{"formula": "CdSnO3", "sg": "C2/m", "case": "substitutional N impurity at the O site (next to 3 Cd and 1 Sn), with 16.7% nitrogen", "xc": "HSEsol", "calculated max. energy gap near EF [eV]": 0.381, "calculated energy of the lowest unoccupied state relative to the highest occupied state [eV]": 0.381, "total spin magnetic moment of the cell [μ_B]": 1, "maximum site-projected spin moment [μ_B]": 0.643, "experiment": "undoped CdSnO3 (Pnma): band gap 3.0 eV (powder)"}
{"formula": "Bi2O2Se", "sg": "I4/mmm", "case": "neutral O vacancy, 25-atom cell", "xc": "HSE06@PBE", "calculated max. energy gap near EF [eV]": 1.048, "calculated energy of the lowest unoccupied state relative to the highest occupied state [eV]": 1.048}
{"formula": "Sc4O3Se2S", "sg": "C2", "xc": "DFT-LDA", "calculated max. energy gap near EF [eV]": 0.683, "calculated energy of the lowest unoccupied state relative to the highest occupied state [eV]": 0.683}
{"formula": "ordered Si2.5Ge0.5C2", "sg": "I-4", "xc": "PW91", "calculated max. energy gap near EF [eV]": 0.961, "calculated energy of the lowest unoccupied state relative to the highest occupied state [eV]": 0.961}
{"formula": "beta-BeO", "xc": "TPSS", "calculated max. energy gap near EF [eV]": 7.340, "calculated energy of the lowest unoccupied state relative to the highest occupied state [eV]": 7.340, "experiment": "BeO (wurtzite, P63mc): band gap 10.6 eV"}
{"formula": "WMoS3Se", "sg": "P3m1", "case": "substitutional Cl impurity at the S site (site 5 of 6), 1 out of 18", "xc": "PBE+D3(BJ)", "calculated max. energy gap near EF [eV]": 0.423, "calculated energy of the lowest unoccupied state relative to the highest occupied state [eV]": 0.000}
{"formula": "ScGe2NbO8", "sg": "I-4", "case": "neutral Nb-on-Ge antisite (site 1 of 2), 24-atom cell", "xc": "r2SCANh", "calculated max. energy gap near EF [eV]": 3.212, "calculated energy of the lowest unoccupied state relative to the highest occupied state [eV]": 0.000, "total spin magnetic moment of the cell [μ_B]": 1, "maximum site-projected spin moment [μ_B]": 0.445}
{"formula": "PbPSe3", "sg": "P2_1/c", "xc": "HSE06@PBE", "calculated max. energy gap near EF [eV]": 2.348, "calculated energy of the lowest unoccupied state relative to the highest occupied state [eV]": 2.348, "experiment": "band gap 1.88 eV (monoclinic, indirect)"}
{"formula": "CuAlSiSe4", "sg": "I-4", "case": "neutral Cu-on-Si antisite, 35-atom cell", "xc": "HSE", "calculated max. energy gap near EF [eV]": 1.764, "calculated energy of the lowest unoccupied state relative to the highest occupied state [eV]": 0.595, "maximum site-projected spin moment [μ_B]": 0.371}
{"formula": "Li2CuMoWO8", "sg": "P1", "case": "neutral Li vacancy defect (site 1 of 2), periodic cell with 26 atoms", "xc": "r2SCAN+rVV10", "calculated max. energy gap near EF [eV]": 1.207, "calculated energy of the lowest unoccupied state relative to the highest occupied state [eV]": 0.020}
{"formula": "rutile-type MgF2", "case": "neutral F vacancy defect, periodic cell with 24 atoms", "xc": "PBE0@PBE", "calculated max. energy gap near EF [eV]": 6.165, "calculated energy of the lowest unoccupied state relative to the highest occupied state [eV]": 2.144, "total spin magnetic moment of the cell [μ_B]": 1, "maximum site-projected spin moment [μ_B]": 0.037, "experiment": "undoped MgF2 (P42/mnm): band gap 12.4 eV (reflectance)"}
{"formula": "beta-Si3N4", "case": "substitutional Sb impurity at the Si site, 1 out of 12", "xc": "PBEsol0", "calculated max. energy gap near EF [eV]": 2.771, "calculated energy of the lowest unoccupied state relative to the highest occupied state [eV]": 0.000, "experiment": "undoped Si3N4 (c (cubic), Fd-3m): band gap 4.8 eV"}